First-principles data

1. sodium gallium iodide NaGaI4, sheet, fixed NaAlI4 cell: PBE computed minimum direct energy gap 1.023 eV
2. ordered W0.75Mo0.25O3 [No. 99], ε_biax = -1.5% in the (001) plane: PBEsol direction-averaged in-plane stress σ_ip (positive for tension) -6.603 GPa
3. tantalum molybdenum nitride TaMoN [No. 129]: PBEsol ΔH_f -0.9 eV atom⁻¹
4. cobalt zirconium silicide Co2ZrSi6 [No. 71]: PBE density of states within about 0.2 eV of the Fermi energy 0.218 states/eV per atom
5. C1 Si9 [No. 8], ε_[001] = -2.4%, uniaxial: GFN1-xTB (tight binding) volume per atom 19 Å^3/atom
6. Ge1 Hf1 O6 Si1 [No. 3]: r2SCAN volume per atom 18 Å^3/atom
7. YCoCu [Imma]: PBE (remark: doubtful) lattice parameter along the a axis 5.108 Å
8. ScVMo2 [P2/m], +1.5% biaxial strain in the (010) plane: revPBE computed VBM–CBM gap 0.0 eV
9. ordered Ca0.5Sr0.5HfO3 [No. 123], at p = 12 GPa: GW (G0W0 from PBE) computed minimum direct energy gap 5.806 eV
10. La2TiAl3O9 [Cmmm]: PBE D_calc 5.765 g cm⁻³, ⟨d_NN⟩ 2.005 Å, lattice parameter along the a axis 5.321 Å, lattice parameter b 15.82 Å, c-axis length 3.768 Å, average distance from the Ti site to its 12 nearest neighbors 2.603 Å
11. RbSr2AsI2 [P-6m2]: PBEsol bulk modulus K 23 GPa
12. barium lead tin oxide BaPbSn2O6 [No. 123], ε_[110] = -1.6%, uniaxial: MACE-MPA-0 (machine-learned potential) volume per atom 14 Å^3/atom
13. Sc5In2N7 [C2/m]: r2SCAN ΔH_f -1.5 eV atom⁻¹
14. copper lead phosphide Cu4PbP10 [No. 160]: r2SCAN (remark: doubtful: it includes the strain energy of another functional's geometry) ΔH_f -0.2 eV atom⁻¹
15. ordered Zr0.5Ti0.5Si2 [No. 12], ε_biax = +0.5% in the (010) plane: r2SCAN largest Si–ligand distance in the first coordination shell 2.902 Å, strain along the (010) plane normal -0.318 %
16. fluorite-type SiO2 [No. 225]: PBE+D3 volume per atom 8 Å^3/atom [experiment: SiO2 (P3121): volume = 12.62 Å³/atom (diffraction)]
17. Ti2CrMoAl12 [P4/mmm], +2.25% uniaxial strain along [100], other dimensions held: r2SCAN density of states within about 0.4 eV of the Fermi energy 0.330 states/eV per atom, spin polarisation near the Fermi level -14.03 %, highest spin magnetic moment among all atomic sites 2.777 Bohr magnetons
18. B2 N3 Sc1 [No. 42]: LAK harmonic mean of the directional hole effective masses 1.185 m_0
19. CdZnCl2Br2 [Cm], +3% biaxial strain in the (100) plane, other dimensions held: PBE+D3(BJ) (remark: doubtful) harmonic mean of the directional hole effective masses 1.574 m_0
20. sodium manganese oxide NaMnO2 [No. 2]: PBEsol+U CBM effective mass 1.48 m_0
21. ordered Sn0.5Ge0.5O2 [No. 113]: HSE06 computed minimum direct energy gap 2.856 eV
22. layered LiCoO2 [R-3m], +1.5% uniaxial strain along [0001], other dimensions held: PBE strain energy E_s 0.991 meV per atom, σ_uniaxial (tensile > 0) 3.155 GPa
23. Sn8C7Ge [P3m1], +1.6% biaxial strain in the (0001) plane: rev-vdW-DF2 computed VBM–CBM gap 0.0 eV
24. SrSnTi2O6 [Fm-3m]: r2SCAN (remark: doubtful) harmonic mean of the directional hole effective masses 0.742 m_0